Calculated properties

Task: estimate the r2SCAN+rVV10 result for Yb3SiO in Pnma.
Answer: net magnetic moment 0.00 μB/atom

Task: estimate the r2SCAN+rVV10 result for CsBa2Br3Cl2 in P2_1/c.
Answer: net magnetic moment 0.00 μB/atom

Task: estimate the DFT (r2SCAN) result for Fe3AsP2 in P2_1/c.
Answer: volume 12.2 Å³/atom

Task: estimate the DFT-PBE result for LaRh2In in Fm-3m.
Answer: calculated band gap 0.00 eV

Task: estimate the B3LYP-D3(BJ) result for SiMe3(OMe), 150 °C.
Answer: saddle energy on oxide 1.00 eV and reaction energy on oxide -0.32 eV

Task: estimate the DD-r2SCANH with spin-orbit coupling result for lanthanum sulfide iodide (LaSI) in P4/nmm.
Answer: calculated band gap 3.74 eV

Task: estimate the a fit to the RPA's screening (on r2SCAN's bands) result for bismuth sulfide chloride (BiSCl) in Pnma.
Answer: inverse range of the screening 1.20 Å⁻¹

Task: estimate the r2SCAN+rVV10 result for the (100) surface of ThTeF2 in Pmmn.
Answer: ionisation energy by the slab's functional 4.28 eV and electron affinity by the slab's functional 2.63 eV

Q: What does DFT (r2SCAN) give for EuIr2Sb2 in P4/nmm?
A: The largest atomic moment is 6.81 μB, the magnetisation is 0.00 T, the size of the spin polarisation at Fermi level is 0.0 % and the lead of parallel spins over the best other order is -6 meV per magnetic atom.

Q: What does DFT (r2SCAN) give for CaPtAl4Si2(0001) in R-3m?
A: The work function is 2.21 eV.

Q: What does DFT (r2SCAN) give for lithium cesium molybdate (CsLiMoO4) in I-4?
A: The density is 3.47 g/cm³, the energy above competing phases is -22 meV/atom and the cohesive energy is 5.08 eV/atom.

Q: What does HSE06+D3 give for Tl3TaTe2Se2 in Fmm2?
A: The net magnetic moment is 0.00 μB/atom.

Task: estimate the DFT (r2SCAN) result for Ti5CuSb2(101) in I4/mcm.
Answer: surface energy 1.62 J/m2

Q: What does DFT (r2SCAN) give for CaThTe3 in C2/m?
A: The formation energy is -1.60 eV/atom.

Q: What does r2SCAN+rVV10 give for CsHf2P3 in P-3m1?
A: The volume is 23.2 Å³/atom.

Q: What does the study of a defect (r2SCAN, against HSE06's band edges) give for the H interstitial in Li3AgTe2 in Ia-3?
A: The formation energy of interstitial H⁺ at the valence-band top is 1.06 eV and the defect's formation energy in mid-gap, under the growth that favours it is 1.92 eV.

Q: What does r2SCAN+U give for a neutral O vacancy in Hg2CrO5 in P-1 (O-rich)?
A: The formation energy is 1.15 eV.

Task: estimate the HSE06+D3 result for In2AlAsSe3 in Cm.
Answer: net magnetic moment 0.00 μB/atom

Q: What does r2SCAN+rVV10 give for bismuth trichloride (BiCl3) in Pnma?
A: The net magnetic moment is 0.00 μB/atom.

Q: What does DFT-PBE give for CeHfRe4 in P-3m1?
A: The volume is 18.2 Å³/atom.

Task: estimate the r2SCAN result for cubic-phase BN containing 10^19.5 Be atoms/cm³ after growth at 1700 °C with anion share 1 (remark: an upper limit).
Answer: log10 of the compensating charge per cm³ 12

Q: What does the study of doping limits (r2SCAN, against HSE06's band edges) give for thenardite-type cadmium orthosilicate?
A: The p-type doping limit above the valence-band top is 0.82 eV and the n-type doping limit below the conduction-band bottom is -0.89 eV.

Task: estimate the PET-MAD (on structures that it relaxed, not DFT) result for the (130) surface of Nb3GaN in Cmcm.
Answer: barrier to splitting gaseous N2 by a learned potential, which relaxed the structures 0.00 eV and barrier to splitting adsorbed N2 by a learned potential, which relaxed the structures 0.97 eV

Q: What does r2SCAN+rVV10 give for BaScSn in I4/mmm?
A: The net magnetic moment is 0.00 μB/atom.

Task: estimate the DFT (r2SCAN) result for CsAu(IO3)4 in I-4.
Answer: net magnetic moment 0.00 μB/atom

Task: estimate the DFT (r2SCAN) result for NdMg5Ni in Cmcm.
Answer: formation energy -0.13 eV/atom

Q: What does r2SCAN+rVV10, averaged at 300 K give for sodium hexachlorotitanate (Na2TiCl6) in P-31m?
A: The mean hole mass is 2.88 mₑ.

Q: What does DFT (r2SCAN) give for DyCo2Si2 in I4/mmm?
A: The density is 7.79 g/cm³, the energy above competing phases is -95 meV/atom and the states at Fermi level is 0.43 per eV per atom.

Q: What does DFT (r2SCAN) give for Na2CrTiN4 in I-4?
A: The net magnetic moment is 0.00 μB/atom.

Task: estimate the r2SCAN+rVV10 result for strontium hypophosphite (Sr(H2PO2)2) in C2/c.
Answer: net magnetic moment 0.00 μB/atom

Task: estimate the r2SCAN+rVV10 result for indium oxyfluoride (InOF) in Pbcm.
Answer: volume 12.4 Å³/atom
Experimentally, InOF (Fddd) has a volume of 12.48 Å³/atom (diffraction).

Task: estimate the r2SCAN+rVV10 result for RbYSe2 in R-3m.
Answer: volume 30.2 Å³/atom